First-principles data

[GGA-PBEsol] CoZrN2Cl (F222), +3.6% biaxial strain in the (001) plane, other dimensions held: total magnetic moment per atom = 0.00 Bohr magnetons per atom
[GGA-PBE] cubic FePd (Pm-3m, cubic) (remark: not the ground state): total magnetic moment per atom = 1.72 Bohr magnetons per atom; vs observed: Fe0.5Pd0.5 (alloy, Fm-3m): saturation moment per atom = 1.604 μB
[GGA-PBEsol] CoPd3 (P4/mmm): total magnetic moment per atom = 0.72 Bohr magnetons per atom; vs observed: CoPd3 (alloy, Fm-3m): saturation moment per atom = 0.85 μB (magnetic induction)
[LAK] monoclinic Ta3VC4 (C2/m, monoclinic), on the lattice of Ta3NbC4: total magnetic moment per atom = 0.14 Bohr magnetons per atom
[r²SCAN] orthorhombic CaNiSnO4 (Pnma, orthorhombic): total magnetic moment per atom = 0.29 Bohr magnetons per atom
[GGA-PBEsol] K2NiF4-type K2MnF4, -0.75% uniaxial strain along [110]: total magnetic moment per atom = 0.00 Bohr magnetons per atom
[r²SCAN] orthorhombic MgCo2O3 (Immm, orthorhombic): total magnetic moment per atom = 0.00 Bohr magnetons per atom
[GGA-PBE] orthorhombic SrEu (Cmmm, orthorhombic): total magnetic moment per atom = 0.00 Bohr magnetons per atom